Calculated properties

crystal  symmetry  case  measured  method  remark  result
magnesium cadmium zinc sulfide Mg<sub>2</sub>Cd<sub>2</sub>ZnS<sub>5</sub>  R3m  -  -  MACE-MPA-0 (machine-learned potential)  without LO-TO splitting  highest Γ-point phonon frequency 342 cm⁻¹
Ca-Ag-Ga compound Ca<sub>3</sub>Ag<sub>2</sub>Ga  P4/mmm  -  -  r2SCAN  -  V/N 25 Å^3/atom
platinum nickel silicide PtNiSi  P4/nmm  -  -  PET-OMat-S (machine-learned potential)  without LO-TO splitting  highest Γ-point phonon frequency 454 cm⁻¹
ordered Ta<sub>3</sub>Te<sub>1.5</sub>S<sub>0.5</sub>  Amm2  at 6 GPa  -  MGGAC  -  electronic DOS in a window of about ±0.2 eV centered on the Fermi energy 0.587 states/eV per atom
Co-Ni-Ag compound Co<sub>2</sub>NiAg<sub>3</sub>  P3m1  +2% biaxial strain in the (0001) plane, other dimensions held  -  r2SCAN  -  electronic DOS in a window of about ±0.2 eV centered on the Fermi energy 0.722 states/eV per atom; DOS spin polarization near E<sub>F</sub> -60.95 %; maximum local spin moment 2.047 μB
Rn  P6<sub>3</sub>/mmc  -  -  LDA  -  V/N 54 Å^3/atom
Ga<sub>4</sub>AlSb<sub>2</sub>As<sub>3</sub>  Imm2  -  -  GW (G0W0@HSE06)  -  theoretical band gap 1.3 eV
AgAsSe  P21/m  -  -  PBEsol  -  V/N 20 Å^3/atom
zirconium titanium nickel silicide ZrTiNi<sub>2</sub>Si<sub>2</sub>  P-4m2  on the lattice of ZrTiPt2Si2  -  vdW-DF-cx  doubtful  average electron effective mass 0.86 mₑ
iron palladium platinum boride Fe<sub>4</sub>PdPtB<sub>4</sub>  P4/m  no spin  -  PBEsol  -  V/N 9 Å^3/atom
iron zinc titanium oxide FeZnTi<sub>2</sub>O<sub>6</sub>  R3  -  -  r2SCAN  -  total magnetic moment per atom 0.4 μB per atom
Pt-Pd-Zn compound Pt<sub>5</sub>Pd<sub>2</sub>Zn  I4/mmm  -  -  PBEsol  -  electronic DOS in a window of about ±0.2 eV centered on the Fermi energy 0.981 states/eV per atom
lutetium zirconium silicide LuZrSi<sub>2</sub>  Amm2  -  -  PET-OMat-S (machine-learned potential)  -  E<sub>f</sub> -0.8 eV/atom
chromium aluminum fluoride CrAlF<sub>6</sub>  P4/mmm  P4/mmm order with 33% unlike pairs  -  PBEsol  -  V/N 13 Å^3/atom
Li-Ni compound LiNi<sub>5</sub>  R32  -  -  LAK  doubtful: it includes the strain energy of another functional's geometry  energy relative to the P-62m phase -12.45 meV atom⁻¹
Ta-Co compound TaCo<sub>2</sub>  Fd-3m  +0.75% biaxial strain in the (001) plane  -  r2SCAN  doubtful  elastic strain energy 1.450 meV atom⁻¹; average in-plane stress (tensile positive) 2.399 GPa
KScSSe  R3m  -  -  MS2  -  E<sub>f</sub> -1.9 eV/atom
ordered Sn<sub>0.5</sub>Si<sub>0.5</sub>N  Ima2  at 20 GPa  -  PBEsol  -  V/N 11 Å^3/atom
ordered In<sub>0.2</sub>Ga<sub>0.8</sub>N  Cm  -  -  MACE-MPA-0 (machine-learned potential)  -  Voigt–Reuss–Hill shear modulus 84.74 GPa; E<sub>Hill</sub> 212.8 GPa; Poisson's ratio (Voigt–Reuss–Hill average) 0.256; empirically predicted hardness H<sub>V</sub> 12.80 GPa; v<sub>L</sub> (polycrystal) 6.452 km s⁻¹; v<sub>t</sub> (polycrystal) 3.696 km s⁻¹
Ru-Cu-Ir-Co compound Ru<sub>6</sub>Cu<sub>2</sub>IrCo<sub>6</sub>  Cm  -0.8% uniaxial strain along [001]  -  PBEsol  not the ground state; doubtful: two programs disagree under PBEsol  total magnetic moment per atom 0.4 μB per atom
barium strontium iodide Ba<sub>2</sub>SrI<sub>6</sub>  P-62m  -0.8% uniaxial strain along [11-20]  -  PBEsol  -  elastic strain energy 0.237 meV atom⁻¹; tension-positive uniaxial stress -0.233 GPa
molybdenum selenide MoSe<sub>2</sub>  P-6m2  -  MoSe2 (P-6m2): optical gap 1.57 eV (film, 1 layer, 300 K, micro-photoluminescence)  revTPSS  -  theoretical band gap 1.3 eV
MgTiO3  I4/m  -  MgTiO3 (R-3): formation enthalpy -1576.2 kJ/mol  r2SCAN  -  E<sub>f</sub> -3.1 eV/atom
Hf-Zr-Mn-Cd compound Hf<sub>5</sub>ZrMnCd<sub>5</sub>  Imm2  -  -  HSE06  -  electronic DOS in a window of about ±0.4 eV centered on the Fermi energy 0.418 states/eV per atom